Simulation summary

| Crystal | Space group | experiment | Theory | Remark | Result |
|---|---|---|---|---|---|
| scheelite-type CaMoO4 | I41/a | volume = 12.98 Å³/atom (diffraction) | hybrid DFT (HSE06) | - | mean atomic volume 13.1 A^3/atom |
| TaP4 | C2/c | - | PET-MAD-S 1.6 (machine-learned potential) | - | compression modulus 129 GPa |
| Pt3TeSe5 | P3m1 | - | optB88-vdW | - | density of states N(E) averaged over approximately E_F ± 0.2 eV 0.300 states/eV per atom |
| GaIn3N4 | Cm | - | DFT-LDA | doubtful: the gap is so narrow that the bands may be crossed or inverted | theoretical band gap 0.04 eV |